Crystal	Symmetry	Case	measured	Theory	Calculated minimum vertical band gap [eV]
AlBP2	R3m	-2% uniaxial strain along [11-20]	-	rev-vdW-DF2	1.382
AlH3	R-3c	-	optical gap 3.72 eV (powder, UV-vis diffuse reflectance absorption edge)	TASK	4.846
BeZnS2	P-4m2	-	-	RPBE	3.305
tetragonal yttrium arsenate	I4_1/amd, tetragonal	cell parameters taken from YPO4	-	PBE	4.352
cubic HfNiSi	F-43m, cubic	pressure: 2 GPa	-	GW (G0W0 from PBE)	1.922
B1 calcium selenide	-	ε_biax = +2.4% in the (001) plane, all other strains zero	unstrained CaSe (NaCl type, Fm-3m): smallest direct gap 4.9 eV (single crystal, 2 K, direct gap at X point)	HSE06	4.082
cubic indium(III) phosphide	F-43m, cubic	-	band gap 1.35 eV (cubic (-43m))	HSE03	1.283
half-Heusler titanium cobalt antimonide	-	-	-	LDA	1.798
Sc2InN3	P-3m1	-	-	PBEsol	2.098
rocksalt magnesium sulphide	-	(001) biaxial strain, ε = +1%	-	MS2	4.534
Ga2AlN3	I-4m2	-	Ga2AlN3 (alloy, P63mc): band gap 4.09 eV (film, photoluminescence peak)	PBEsol	2.392
wurtzite silicon carbide	-	pressure: 2 GPa	SiC (cubic, F-43m) at ambient pressure: smallest direct gap 6.0 eV (300 K)	r2SCAN	4.508
rocksalt strontium selenide	Fm-3m, cubic	-1.6% uniaxial strain parallel to [110]	unstrained SrSe (Fm-3m): smallest direct gap 4.47 eV (single crystal, optical spectra)	LDA	2.665
rhombohedral InAlN2	R-3m, rhombohedral	(0001) biaxial strain, ε = +2%	Al0.5In0.5N (alloy, wurtzite, P63mc): optical gap 2.56 eV (film, sputtered on sapphire, degenerate n-type 10^20-10^21 cm-3, Burstein-Moss shifted)	PBE0@PBE	3.718
NaCl-type barium selenide	-	pressure: 6 GPa	BaSe (NaCl structure, Fm-3m) at ambient pressure: smallest direct gap 3.66 eV (2 K, at X)	GW (G0W0 from PBE)	2.890
trigonal CaMg2Sb2	P-3m1, trigonal	(0001) biaxial strain, ε = -1%	-	PBE0@PBE	2.861
CaCd2As2	P-3m1	-	-	PW91+SOC	0.232
rhombohedral RbBiS2	R-3m, rhombohedral	-	-	HSE06@PBE	2.431
tetragonal ScInN2	P-4m2, tetragonal	-	-	HSEsol	2.977
Ge2STe	R3m	+1% biaxial strain in the (0001) plane, other dimensions held	-	PBE0@PBE	1.424
KLiTe	P4/nmm	at 1 GPa	-	vdW-DF-C09	2.765
rock-salt NaF	Fm-3m	-	band gap 11.5 eV	GW (G0W0 from PBE)	10.56
rocksalt zinc(II) oxide	-	pressure: 12 GPa	ZnO (adamantine, P63mc) at ambient pressure: band gap 3.3 eV (300 K)	HSE06@PBE	4.361
hexagonal lithium arsenide	P6_3/mmc, hexagonal	+3% uniaxial strain parallel to [0001]	-	GW (G0W0 from PBE)	2.344